Calculated properties

* Ni5Al4Si4 (space group P-43m): DFT (r2SCAN) formation energy -0.53 eV per atom
* Zn21K2Se22 (space group No. 1): r2SCAN+rVV10 formation energy -0.85 eV per atom
* W12RuMg11O48 (space group No. 3), spin polarisation off: r2SCANh formation energy -2.56 eV per atom
* HgAg2SiO4 (space group No. 42): hybrid DFT (HSE06) formation energy -1.13 eV per atom
* KIr4Sb12 (space group Im-3): r2SCAN+rVV10 formation energy -0.41 eV per atom
* rock-salt MnO (space group Fm-3m): DFT (r2SCAN) formation energy -1.87 eV per atom; vs lab value: formation enthalpy -92 kcal/mol (manganosite, 298 K)
* Cd3Sb2O6 (space group No. 55): DFT (r2SCAN) formation energy -1.31 eV per atom
* MoZrSe (space group No. 129): DFT (r2SCAN) formation energy -0.82 eV per atom
* Sc2Mg2Te5 (space group No. 194): r2SCAN+rVV10 formation energy -1.21 eV per atom
* Cu2Se (space group No. 14): DFT (r2SCAN) formation energy -0.13 eV per atom; vs lab value: formation enthalpy -59.31 kJ/mol (powder, 298.15 K, calorimetry)
* perovskite CuNdO3 (space group No. 62): DFT (r2SCAN) formation energy -2.23 eV per atom
* Mo2HgSrO8 (space group No. 82): r2SCAN+rVV10 formation energy -2.20 eV per atom